BaHf2As2 (I4/mmm) by optB86b-vdW → density of states within about 0.2 eV of the Fermi level 0.786 states/eV per atom
α-germanium telluride (R3m), (0001) plane strained biaxially by +1% by PBEsol → calculated smallest direct gap 0.518 eV
CoGa2Se4 (I-42m), (001) plane strained biaxially by +1.5% by HISS → calculated band gap 2.70 eV
Ca2Au (I4/mmm), at the lattice parameters of Ca2Rh by HISS (remark: doubtful) → density of states within about 0.2 eV of the Fermi level 0.591 states/eV per atom
palladium (Pd), uniaxial strain ε = -0.8% along [111] by r2SCAN → resistivity times mean free path, ρλ (in the basal plane) 4.620 10⁻¹⁶ Ω m², resistivity times mean free path, ρλ (along c) 4.187 10⁻¹⁶ Ω m², energy relative to the unstrained cell 0.452 meV/atom, uniaxial stress, positive in tension -1.367 GPa
lutetium hafnate pyrochlore by r2SCAN+D3(BJ) (remark: without LO-TO splitting) → top optical phonon 817 cm⁻¹
CdMg4SSe4 (I-4m2) by PBEsol → bulk modulus 50 GPa
LaPd2Ga (P63/mmc) by WC → density of states within about 0.2 eV of the Fermi level 0.525 states/eV per atom
Lu2C3N6 (R-3c), ε = +1.6% along [1-100], all other strain components zero by PBEsol → static permittivity 8.9
2H delafossite cuprous aluminate by PET-MAD-S 1.6 (machine-learned potential) → volume 9.9 Å³ per atom [expt.: volume = 9.99 Å³/atom (diffraction)]
CaPdAlSi2 (I-4m2) by PBEsol → lowest optical phonon at the zone centre (negative if imaginary) 96.96 cm⁻¹, resistivity from phonons at 300 K (in the basal plane) 13.09 μΩ cm, resistivity from phonons at 300 K (along c) 17.51 μΩ cm, electron-phonon coupling constant λ 0.260, electrons' mean free path at 300 K 14.88 nm
PbBiO2I (I4mm) by WC → median energy of the optical transitions 4.863 eV
MgTaNi2 (P4/mmm) by PBEsol → bulk modulus 115 GPa
MgAg2SiSe2S2 (Pc) by AM05 → energy of formation -0.54 eV per atom
Ba3P2O2Se6 (P-3m1), (0001) plane strained biaxially by -0.75% by r2SCAN → calculated smallest direct gap 1.414 eV
LiScPb2O6 (R3), +0.8% uniaxial strain along [11-20] by PBEsol → volume 12.6 Å³ per atom
MgBeO2 (Cm) by PET-OMAD-S (machine-learned potential) → volume 9.2 Å³ per atom
germanium tetrafluoride (GeF4) (I-43m), under an applied pressure of 6 GPa by LDA → calculated smallest direct gap 5.353 eV
ordered Mg0.8Zn0.2O (I4/m) by PBEsol → shear modulus (Hill average) 111.8 GPa, Young's modulus (Hill average) 273.0 GPa, Poisson's ratio (Hill average) 0.221, longitudinal speed of sound in a polycrystal 8.545 km/s, transverse speed of sound in a polycrystal 5.114 km/s
Nb4InGeN2 (P-6m2) by MS-B86bl (remark: doubtful: it includes the strain energy of another functional's geometry) → energy of formation -0.60 eV per atom
BaMg2Pt (R3m) by PBEsol (remark: without LO-TO splitting) → top optical phonon 308 cm⁻¹
Mo3N (P6322) by LDA → energy of formation -0.43 eV per atom
CaGeF6 (Fm-3m) by GLLB-SC → mean electron mass 0.87 electron masses
La2Ag (I4/mmm) by BLYP → mean Fermi velocity 2.511 10⁵ m/s
Rb2Ga2SiGe (P-6m2), +3% biaxial (0001) strain at constant perpendicular cell length by HSE06 (remark: without LO-TO splitting) → top optical phonon 316 cm⁻¹
L12 PtAu3 by HSE06 → volume 16.9 Å³ per atom
CaHfN2 (R-3m) by HSE06 → calculated band gap 1.48 eV
TiRh2Al3 (P4/mmm), (001) plane strained biaxially by +1.5% by MS-PBEl → volume 14.5 Å³ per atom
NbMoCN (R3m), under an applied pressure of 5 GPa by r2SCAN → lattice constant a 3.116 Å, lattice constant c 15.18 Å, density 8.385 g/cm³, mean distance to the nearest neighbour 2.132 Å, shortest distance from C to its first shell of neighbours 2.072 Å, longest distance from C to its first shell of neighbours 2.180 Å
ordered Mg1.5Zn0.5Si (Pn-3m) by HISS → density of states within about 0.4 eV of the Fermi level 0.089 states/eV per atom, shear modulus (Hill average) 46.69 GPa, Young's modulus (Hill average) 112.1 GPa, highest zone-centre vibration of the computed cell 345.8 cm⁻¹, energy of mixing from Mg2Si and Zn2Si in the Fm-3m structure 21.86 meV/atom, Poisson's ratio (Hill average) 0.200
ScInOSe2 (P4/nmm) by HSE06 → bulk modulus 37 GPa
Ga3AlBSb5 (R3m) by r2SCAN → calculated band gap 0.00 eV